Calculated properties

Calculations on Cd₅S₂SeTe₂ (R3m) (uniaxially strained by -2.25% along [0001]) with DFT-PBEsol (remark: without LO-TO splitting) yield a maximum zone-center phonon frequency (no LO-TO splitting) of 280 cm⁻¹.
Calculations on TiTaAl2 (Cmmm) with MACE-MPA-0 (machine-learned potential) (remark: without LO-TO splitting) yield a maximum zone-center phonon frequency (no LO-TO splitting) of 272 cm⁻¹.
With DFT-PBEsol, we obtain for AlBN₂ (P3m1) (biaxially strained by -4.5% in the (0001) plane) (remark: without LO-TO splitting) a maximum zone-center phonon frequency (no LO-TO splitting) of 1038 cm⁻¹.
With rev-vdW-DF2, we obtain for In₂SeS (P-6m2) (remark: without LO-TO splitting) a maximum zone-center phonon frequency (no LO-TO splitting) of 268 cm⁻¹.
Calculations on Pt3PdGeSi3 (Pm) with PET-MAD-S 1.6 (machine-learned potential) (remark: without LO-TO splitting) yield a maximum zone-center phonon frequency (no LO-TO splitting) of 378 cm⁻¹.
Calculations on K₄GaTaCl₁₂ (R-3m) with PET-MAD-S 1.6 (machine-learned potential) (remark: without LO-TO splitting) yield a maximum zone-center phonon frequency (no LO-TO splitting) of 373 cm⁻¹.
With SevenNet-0 (machine-learned potential), we obtain for Pd₈Ta₃Si (P-6m2) (remark: without LO-TO splitting) a maximum zone-center phonon frequency (no LO-TO splitting) of 221 cm⁻¹.
With DFT-PBE, we obtain for SrMg (Pm-3m) (P = 2 GPa) (remark: without LO-TO splitting) a maximum zone-center phonon frequency (no LO-TO splitting) of 185 cm⁻¹.
Calculations on KMgScN₂ (P-4m2) (uniaxial [001] strain of +2.4%, laterally clamped) with PBE+rVV10L (remark: without LO-TO splitting) yield a maximum zone-center phonon frequency (no LO-TO splitting) of 490 cm⁻¹.
With DFT-PBE, we obtain for high quartz (SiO₂) ((0001) plane strained biaxially by +4.5%, remaining dimensions unchanged) (remark: without LO-TO splitting) a maximum zone-center phonon frequency (no LO-TO splitting) of 1053 cm⁻¹. In experiments on unstrained SiO2 (rutile (stishovite), P42/mnm), the highest zone-centre phonon is 967 cm⁻¹ (Raman scattering).
Calculations on PbHgS₂ (R3m) with PET-MAD-S 1.6 (machine-learned potential) (remark: without LO-TO splitting) yield a maximum zone-center phonon frequency (no LO-TO splitting) of 273 cm⁻¹.
With PET-OMat-S (machine-learned potential), we obtain for TlGaPAs (Pmm2) (remark: without LO-TO splitting) a maximum zone-center phonon frequency (no LO-TO splitting) of 294 cm⁻¹.
With EAM (force field), we obtain for α-Ti (P63/mmc) (+2.25% uniaxial strain along [0001]) (remark: without LO-TO splitting) a maximum zone-center phonon frequency (no LO-TO splitting) of 296 cm⁻¹.
Calculations on pyrite-type MgTe₂ with DFT-PBE (remark: without LO-TO splitting) yield a maximum zone-center phonon frequency (no LO-TO splitting) of 211 cm⁻¹.
Calculations on rutile-type ZrO₂ (P4₂/mnm) with rigid-ion Morse (force field) (remark: without LO-TO splitting) yield a maximum zone-center phonon frequency (no LO-TO splitting) of 929 cm⁻¹. In the lab, ZrO2 (monoclinic, P21/c) shows a highest zone-centre phonon of 757 cm⁻¹ (highest Raman-active mode, Raman spectroscopy).
Calculations on InBN₂ (P3m1) with DFT-PBE (remark: without LO-TO splitting) yield a maximum zone-center phonon frequency (no LO-TO splitting) of 1182 cm⁻¹.
Calculations on Ta₃VO₁₀ (Cm) with PET-MAD-S 1.6 (machine-learned potential) (remark: without LO-TO splitting) yield a maximum zone-center phonon frequency (no LO-TO splitting) of 1060 cm⁻¹.
Calculations on Sn₂SSe (R-3m) with r²SCAN+rVV10 (remark: without LO-TO splitting) yield a maximum zone-center phonon frequency (no LO-TO splitting) of 183 cm⁻¹.
With rVV10, we obtain for PtOTe (P3m1) (remark: without LO-TO splitting) a maximum zone-center phonon frequency (no LO-TO splitting) of 285 cm⁻¹.
With DFT (LDA), we obtain for HgBa₂CuO₄ (P4/mmm) (biaxially strained by -3% in the (001) plane) (remark: without LO-TO splitting) a maximum zone-center phonon frequency (no LO-TO splitting) of 707 cm⁻¹.
With MACE-MPA-0 (machine-learned potential), we obtain for MgY₂Te₄ (P-6m2) (remark: without LO-TO splitting) a maximum zone-center phonon frequency (no LO-TO splitting) of 251 cm⁻¹.
Calculations on Ca₃SbN (Pm-3m) (uniaxially strained by -1% along [110]) with PET-OMat-S (machine-learned potential) (remark: without LO-TO splitting) yield a maximum zone-center phonon frequency (no LO-TO splitting) of 319 cm⁻¹.
Calculations on Sb₂GaP₃ (P3m1) with DFT-PBEsol (remark: doubtful: it relaxed to a cell whose proportions differ from the given one's by over 8%; without LO-TO splitting) yield a maximum zone-center phonon frequency (no LO-TO splitting) of 382 cm⁻¹.
With DFT-PBE, we obtain for cotunnite-type CaH2 (Pnma) (remark: without LO-TO splitting) a maximum zone-center phonon frequency (no LO-TO splitting) of 1122 cm⁻¹.
Calculations on Hf₃Si₃N₈ (P-6) with DFT-PBEsol (remark: without LO-TO splitting) yield a maximum zone-center phonon frequency (no LO-TO splitting) of 966 cm⁻¹.
Calculations on wurtzite MgS (P63mc) with PET-OMat-S (machine-learned potential) (remark: without LO-TO splitting) yield a maximum zone-center phonon frequency (no LO-TO splitting) of 326 cm⁻¹. In the lab, MgS (Fm-3m) shows a highest zone-centre phonon of 240 cm⁻¹ (infrared spectroscopy).
With SevenNet-0 (machine-learned potential), we obtain for Sr2HfTaO6 (P4/mmm) (remark: without LO-TO splitting) a maximum zone-center phonon frequency (no LO-TO splitting) of 648 cm⁻¹.
Calculations on HfZr₃Si₃Ge (Pm) with PET-OMat-S (machine-learned potential) (remark: without LO-TO splitting) yield a maximum zone-center phonon frequency (no LO-TO splitting) of 378 cm⁻¹.
Calculations on Al₈C₃Si₃ (Cm) with PET-OMat-S (machine-learned potential) (remark: without LO-TO splitting) yield a maximum zone-center phonon frequency (no LO-TO splitting) of 761 cm⁻¹.
Calculations on InAlNSb (P3m1) (uniaxially strained by +2% along [0001]) with DFT (LDA) (remark: without LO-TO splitting) yield a maximum zone-center phonon frequency (no LO-TO splitting) of 651 cm⁻¹.
With SevenNet-l3i5 (machine-learned potential), we obtain for hexagonal CdTe (remark: without LO-TO splitting) a maximum zone-center phonon frequency (no LO-TO splitting) of 133 cm⁻¹. Measurements on CdTe (F-43m) find a highest zone-centre phonon of 141 cm⁻¹ (Raman scattering).
Calculations on Pb₅In₃ (P3m1) with PET-OMat-S (machine-learned potential) (remark: without LO-TO splitting) yield a maximum zone-center phonon frequency (no LO-TO splitting) of 88 cm⁻¹.